Q: What does r2SCAN give for ThSbSe in P4/nmm, no. 129?
A: The magnetic moment per atom is 0.00 Bohr magnetons per atom.

Q: What does r2SCAN give for Cs2HfO3 in Cmcm?
A: The density is 6.33 g/cm^3, the energy above the lowest-energy combination of other phases is -71 meV per atom and the cohesion energy is 5.40 eV atom⁻¹.

Q: What does DD-r²SCANH with spin-orbit coupling give for wurtzite CdS in P63mc?
A: The computed energy band gap is 2.71 eV.
Experiment gives it a band gap of 2.4 eV (bulk).

Task: estimate the r²SCAN+U result for LaFeO3 in Im-3, no. 204.
Answer: max. atomic moment 3.91 Bohr magnetons, saturation magnetisation μ_0M_s 0.00 T and min(E_non-FM) − EFM -269 meV per magnetic atom
In experiments on LaFeO3 (orthoferrite (perovskite), Pnma), the saturation magnetisation is 0.00829 T (298 K, weak net moment of canted antiferromagnet). In experiments on LaFeO3 (orthorhombic perovskite, Pnma), the ordered moment is 4.6 μB (for Fe).

Task: estimate the r2SCAN result for ScAlO3 perovskite.
Answer: ΔEf -3.57 eV atom⁻¹

Q: What does G0W0@HSE06 give for AgNiF3 in Cmcm?
A: The minimum spin-conserving direct band gap (HSE06+G0W0) is 5.61 eV, the spin splitting of the conduction band edge (HSE06+G0W0) is 0.00 eV, the G0W0 quasiparticle band gap with an HSE06 starting point is 5.37 eV and the VBM spin splitting (G0W0, HSE06 starting point) is 0.00 eV.

Task: estimate the r²SCAN+U result for BaSrCo2O5 in P4/mbm, no. 127.
Answer: magnetic moment per atom 0.00 Bohr magnetons per atom

Task: estimate the G0W0@r²SCAN result for Cs3Li3As2 in R-3m, no. 166 (start: r²SCAN).
Answer: G0W0-corrected r2SCAN minimum direct band gap 2.55 eV and offset of the smallest direct gap above the band gap in G0W0 starting from r2SCAN 0.37 eV